DFT results

crystal	space group	system	functional	remark	result	experiment
GaOPS3	P1, triclinic	[001] axis strained by +2.4%, remaining dimensions unchanged	GGA-PBEsol	-	energy relative to the unstrained cell 1.650 meV/atom; uniaxial stress, positive in tension 1.065 GPa	-
intermetallic TaNi5	Cmmm, orthorhombic	-1.5% equibiaxial strain in (001)	PET-OMat-S (machine-learned potential)	-	lowest optical phonon at the zone centre (negative if imaginary) 145.0 cm⁻¹	-
intermetallic TaWMo2	C2/m, monoclinic	-	AM05	-	volume 15.8 Å³/atom	-
RaMgPH	P3m1	-	mTASK	doubtful	hole mass (harmonic mean over directions) 0.852 m_e	-
Ti3O	R-3c	-	GFN1-xTB (tight binding)	-	volume 14.0 Å³/atom	Ti3O (P-31c): volume 13.72 Å³/atom (diffraction)
Ag2CdI4	P-42m	-	r2SCAN+D3(BJ)-ATM	-	hole mass (harmonic mean over directions) 0.635 m_e	-
intermetallic TiPtCu2	I4/mmm, tetragonal	-	PET-OMAD-S (machine-learned potential)	-	formation energy -0.46 eV/atom	-
hafnium niobium nitride (HfNbN2)	P-6m2, hexagonal	(1+1) SL	GGA-PBEsol	-	transverse speed of sound in a polycrystal 3.924 km/s; elastic Debye temperature 585.6 K	-
barium lanthanum selenide (BaLa2Se3)	P-3m1, trigonal	[11-20]–[0001] shear strain: +2.4%	HSE	-	computed band gap 0.00 eV	-
ZrSiSb2	Amm2	-	PET-OMat-S (machine-learned potential)	-	formation energy -0.38 eV/atom	-
intermetallic AgCu2AuSn2	I4mm, tetragonal	-	r²SCAN	-	volume 18.2 Å³/atom	-
sodium barium antimonide (NaBaSb)	P4/nmm, tetragonal	in the NaBaAs lattice	r²SCAN	-	computed smallest direct gap 0.520 eV	-
ZnTe	P6422	+2.4% biaxial strain in the (11-20) plane, other dimensions held	LDA	-	energy relative to the unstrained cell 11.97 meV/atom; mean in-plane stress, positive in tension 3.114 GPa	-
intermetallic LaAuGa6	P4/mmm, tetragonal	pressure: 5 GPa	r2SCAN+SOC	-	volume 18.6 Å³/atom	-
Sc3In2Al2N7	R-3m	+2% biaxial strain in the (0001) plane	HSE	-	volume 11.1 Å³/atom	-
hafnium tin platinum sulfide (HfSn2PtS8)	C2/m, monoclinic	+3% equibiaxial strain in (100)	GGA-PBEsol	-	volume 22.9 Å³/atom	-
intermetallic Hf2Mo	C2/m, monoclinic	-	r²SCAN	-	density 12.66 g/cm³; mean distance to the nearest neighbour 2.836 Å; lattice constant a 4.776 Å; lattice constant b 4.777 Å; lattice constant c 5.728 Å; β of the conventional cell 114.6 °	-
intermetallic Zr3IrAu2Zn3	P-62m, hexagonal	-	MACE-MPA-0 (machine-learned potential)	-	lowest optical phonon at the zone centre (negative if imaginary) 64.17 cm⁻¹	-
Cs2MgI2Cl2	I4/mmm	-	GGA-PBEsol	-	static dielectric constant 8.7	-
CuGaSSe	I2_12_12_1, orthorhombic	in the CuInSSe lattice	GGA-PBEsol	-	computed band gap 0.00 eV	unstrained CuGaSSe (I-42d): optical gap 1.92 eV (temperature not clearly stated, probably 77 K, absorption)
intermetallic FeCo2Mg4	I4/mmm, tetragonal	in the FeCo2Al4 lattice	PBEsol+SOC	-	density of states within about 0.2 eV of the Fermi level 1.006 states/eV per atom; largest spin moment on one atom 1.642 μB; largest orbital moment on one atom, in size 0.098 μB	-
intermetallic MgLaMn2Al	F222, orthorhombic	-	GGA-PBEsol	-	volume 18.8 Å³/atom	-
hafnium indium nitride (Hf2InN)	R3m, rhombohedral	-	HSE12s+SOC	-	density of states within about 0.2 eV of the Fermi level 0.321 states/eV per atom; mean Fermi velocity 5.297 10⁵ m/s	-
nickel platinum selenide (Ni2PtSe6)	R-3, rhombohedral	-	r2SCAN+D3(BJ)	-	density 7.707 g/cm³; mean distance to the nearest neighbour 2.401 Å; lattice constant a 6.251 Å; lattice constant c 15.02 Å; mean distance from Ni to its 6 nearest neighbours 2.390 Å; mean distance from Pt to its 6 nearest neighbours 2.502 Å	-